crystal & space group & measured & functional & static relative permittivity \\
\hline
rubidium nitride RbN$_3$ & P4/mmm, no. 123 & - & r²SCANh & 6 \\
lead zirconium oxide Pb$_7$Zr$_3$O$_{20}$ & Cmmm, no. 65 & - & r²SCAN & 22 \\
okayamalite (B$_2$Ca$_2$O$_7$Si) & - & - & r²SCANh & 8 \\
BaGeO$_9$Si$_3$ & P-6c2, no. 188 & - & r²SCAN & 8 \\
alpha-Ga$_2$O$_3$ & R-3c, no. 167 & Ga2O3 (alpha, corundum, R-3c): static permittivity = 12.14 (film, in the basal plane, 300 K, infrared ellipsometry with LST relation) & r²SCANh & 14 \\
CaFeLaO$_6$Sb & P2$_1$, no. 4 & - & r²SCAN+U, with HSE06's ε∞ & 18 \\
magnesium vanadium oxide MgV$_2$O$_6$ & C2/c, no. 15 & - & r²SCAN+U & 8 \\
strontium vanadium oxide Sr$_3$VO$_6$ & Cmc2$_1$, no. 36 & - & r²SCAN, with HSE06's ε∞ & 11 \\
Bi2TeS2 & R3m & - & r²SCAN+rVV10 & 63 \\
ordered Mg$_{0.2}$Zn$_{0.8}$S & P3m1, no. 156 & - & HSE06 & 8 \\
cesium erbium zinc telluride CsErZnTe$_3$ & Cmcm, no. 63 & - & HSEsol & 12 \\
In$_2$S$_2$Se & I4$_1$md, no. 109 & - & r²SCAN+rVV10 & 8 \\
lutetium aluminum oxide Lu$_4$Al$_2$O$_9$ & P2$_1$/c, no. 14 & - & r²SCAN0 & 13 \\
chalcopyrite AgAlS2 & I-42d & - & B3LYP & 8 \\
calcium gallium oxide Ca$_2$Ga$_6$O$_{11}$ & Pnnm, no. 58 & - & PBE0 & 15 \\
As$_4$BeMgSi$_2$ & I-4, no. 82 & - & r²SCANh & 10 \\
V2SiO4 & Fd-3m & - & r²SCAN+U, with HSE06's ε∞ & 8 \\
calcium niobium oxide CaNb$_2$O$_4$ & Pbcm, no. 57 & - & r²SCAN & 12 \\
barium hafnium oxide Ba$_6$HfO$_8$ & Fm-3m, no. 225 & - & PBE0 & 24 \\
lutetium zirconium oxide Lu$_2$Zr$_2$O$_7$ & C2/m, no. 12 & - & PBE0 & 10 \\
ordered CuAlTe$_{0.5}$Se$_{1.5}$ & C2, no. 5 & - & r²SCANh & 9 \\
strontium tungsten oxide Sr$_3$W$_2$O$_9$ & C2/c, no. 15 & - & HSE06 & 47 \\
Cu2BeGeSe4 & I-4 & - & r²SCAN & 12 \\
strontium aluminum oxide Sr$_2$Al$_6$O$_{11}$ & Pnnm, no. 58 & - & PBE0 & 11 \\